DFT results

[PET-OMat-S+D3(BJ) (machine-learned potential)] orthorhombic Cd4 S2 Se1 Te1 (Amm2, #38), -0.8% biaxial strain in the (100) plane: cell volume per atom = 28.1 Å³ per atom
[GLLB-SC] trigonal ordered Ga0.75Al0.25N (P3m1, #156), +0.8% uniaxial strain along [0001]: directionally averaged hole effective mass (harmonic mean) = 0.711 m₀
[EAM (force field)] Fe4CoPd2Ni (P4/mmm): cell volume per atom = 12.5 Å³ per atom
[r²SCAN] open-framework Si (Si24) (Cmcm), +0.8% uniaxial strain along [001]: cell volume per atom = 21.8 Å³ per atom; vs expt.: unstrained Si (Fd-3m): volume = 20.02 Å³/atom (298 K, diffraction)
[HSE06] rhombohedral Cd2 Hg2 Mg1 S5 (R3m, #160): cell volume per atom = 25.2 Å³ per atom
[PET-OMat-S (machine-learned potential)] tetragonal Au2 Mn1 Pd9 (P4/mmm, #123): bulk elastic modulus = 150 GPa
[r²SCAN] rhombohedral Ag1 Au2 In2 Sn1 (R3m, #160), -2.4% biaxial strain in the (0001) plane (remark: doubtful): E_strained − E_unstrained = 7.046 meV atom⁻¹
[AM05] TiCu2Ga5 (I4/mmm), +1% biaxial strain in the (001) plane: density of states within about 0.2 eV of the Fermi energy = 0.309 states/eV per atom
[HSE06@PBE] 2H-LiTaS2 (P6_3/mmc, #194), -0.5% uniaxial strain along [1-100]: computed bandgap = 1.09 eV
[LDA] CrIBr2 (C2), spins alternating (100) planes: magnetization M = 0.00 μB/atom
[SevenNet-0+D3(BJ) (machine-learned potential)] monoclinic L-histidine (C6H9N3O2): cell volume per atom = 8.5 Å³ per atom; vs expt.: volume = 8.85 Å³/atom (105 K, diffraction)
[HSEsol] hexagonal As3 B2 Ga1 (P6_3mc, #186): computed smallest valence-to-conduction band gap at the same k-point = 0.885 eV
[HSE06+D3(BJ)] ScHSSe (Cmc21), +2% biaxial strain in the (010) plane: onset of the high-absorption region (α ≥ 10/μm) = 3.140 eV, reflectance at 589 nm = 18.14 %, index of refraction at 589 nm = 2.484, extinction coefficient k at 589 nm = 0.000, index of refraction at 193 nm = 1.724, extinction coefficient k at 193 nm = 1.399
[HSE06+D3] orthorhombic nitrosyl chloride (NOCl) (Pnma, #62), at 4 GPa: computed smallest valence-to-conduction band gap at the same k-point = 2.783 eV
[r2SCAN+SOC] orthorhombic Au1 In1 Sr1 (Pnma, #62), +0.75% biaxial strain in the (001) plane: density of states within about 0.4 eV of the Fermi energy = 0.469 states/eV per atom
[WC] tetragonal Ag2 Au2 Ti7 Zr1 (I4mm, #107): density of states within about 0.4 eV of the Fermi energy = 0.797 states/eV per atom